Comparing methods with experiment: volume

K2MgWO2(PO4)2 (P1): calculated: r2SCAN 14.13 Å³/atom | lab: 14.05 Å³/atom (293 K, diffraction)
KMn6(P3O10)(P2O7)2 (P21/m): calculated: r2SCAN+U 11.91 Å³/atom | lab: 11.82 Å³/atom (diffraction)
maldonite (Au2Bi): calculated: PBEsol 20.88 Å³/atom; r2SCAN 21.54 Å³/atom; PBE 21.98 Å³/atom | lab: 20.87 Å³/atom (diffraction)
Yb4Ni6Al23 (C2/m): calculated: r2SCAN 16.06 Å³/atom | lab: 16.36 Å³/atom (diffraction)